DFT results

r2SCAN run on HfGeO4 (P-4m2) (remark: doubtful: it includes the strain energy of another functional's geometry) finished: formation energy = -2.61 eV/atom
PBE+D3(BJ) run on ordered WS0.5Se1.5 (P3m1, #156) finished: formation energy = -0.65 eV/atom
r2SCAN run on SbGa3Al2N6 (P3m1) finished: formation energy = -0.64 eV/atom
MACE-MPA-0 (machine-learned potential) run on SnHfGe2 (R3m, #160) finished: formation energy = 0.28 eV/atom
PET-MAD-S 1.6 (machine-learned potential) run on hexagonal Na3Bi (P63/mmc, #194) finished: formation energy = -0.41 eV/atom [measured: formation enthalpy = -190.5 kJ/mol]
r²SCAN+rVV10 run on rhombohedral GeTe (remark: doubtful: it includes the strain energy of another functional's geometry) finished: formation energy = -0.04 eV/atom [measured: formation enthalpy = -33.5 kJ/mol]
PBE run on defect chalcopyrite CdGa2Se4 (I-4) finished: formation energy = -0.62 eV/atom
MACE-MPA-0+D3(BJ) (machine-learned potential) run on YInN2 (P-4m2, #115) finished: formation energy = -0.75 eV/atom
PBE+U run on Cs3FeNi2F9 (P63/mmc, #194) finished: formation energy = -2.67 eV/atom
PET-OMat-S (machine-learned potential) run on CuPdSn (I4/mmm, #139) finished: formation energy = -0.27 eV/atom
PBEsol run on CdS (P63mc, #186) finished: formation energy = -0.63 eV/atom [measured: CdS (hexagonal, P63mc): formation enthalpy = -161.9 kJ/mol]
rev-vdW-DF2 run on AlB7P8 (Pmm2, #25) finished: formation energy = 0.14 eV/atom
r2SCAN run on η-Cu2In (P63/mmc) finished: formation energy = 0.06 eV/atom [measured: formation enthalpy = -24 kJ/mol (η)]
PBE+D3(BJ) run on ordered In0.25Ga0.5Al0.25S (P3m1, #156) finished: formation energy = -0.73 eV/atom
revTPSS run on YP (Fm-3m, #225) (remark: doubtful: it includes the strain energy of another functional's geometry) finished: formation energy = -1.74 eV/atom [measured: formation enthalpy = -73.7 kcal/mol (NaCl type)]
PBEsol run on Pb2HfSnO6 (P4/mmm, #123) finished: formation energy = -2.05 eV/atom
PET-OMat-S (machine-learned potential) run on CoCu3 (R-3m, #166) finished: formation energy = 0.07 eV/atom
PET-OMAD-S (machine-learned potential) run on Cs2AuInBr6 (P4/mmm, #123) finished: formation energy = -1.17 eV/atom
SevenNet-l3i5 (machine-learned potential) run on BAl2Sb2As (P3m1, #156) finished: formation energy = 0.16 eV/atom
PBE+U run on SrCo2Sn2O8 (P1) finished: formation energy = -1.82 eV/atom
SCAN run on Ta2WN3 (P-6, #174) (remark: doubtful: it includes the strain energy of another functional's geometry) finished: formation energy = -0.83 eV/atom
MS2 run on WNbS4 (P-6m2) (remark: doubtful: it includes the strain energy of another functional's geometry) finished: formation energy = -0.95 eV/atom
PBE run on Ba2InVO6 (P4/mmm, #123) (remark: doubtful: it includes the strain energy of another functional's geometry) finished: formation energy = -2.51 eV/atom
r2SCAN run on rutile GeO2 (P42/mnm, #136) finished: formation energy = -1.86 eV/atom [measured: formation enthalpy = -580.1 kJ/mol (298.15 K)]
PW91 run on ordered Ge0.25Si0.75O2 (Imm2, #44) (remark: doubtful: it includes the strain energy of another functional's geometry) finished: formation energy = -2.39 eV/atom
LDA run on Co3Ni2Si10 (C2/m, #12) finished: formation energy = -0.60 eV/atom
LDA run on CaMnSnO4 (Imma, #74) finished: formation energy = -2.29 eV/atom
PBE+D3(BJ) run on WTaSe3Te (Imm2, #44) finished: formation energy = -0.55 eV/atom
PET-OMat-S (machine-learned potential) run on AlIn3P4 (P-43m) finished: formation energy = -0.32 eV/atom
optB88-vdW run on Ti4AlC2As (P-6m2, #187) (remark: doubtful: it includes the strain energy of another functional's geometry) finished: formation energy = -0.86 eV/atom
r2SCAN run on IrCu2NiAl4 (Pmm2, #25) (remark: doubtful: it includes the strain energy of another functional's geometry) finished: formation energy = -0.55 eV/atom
LDA run on ordered Na0.5Li0.5Se (P-3m1, #164) finished: formation energy = -0.84 eV/atom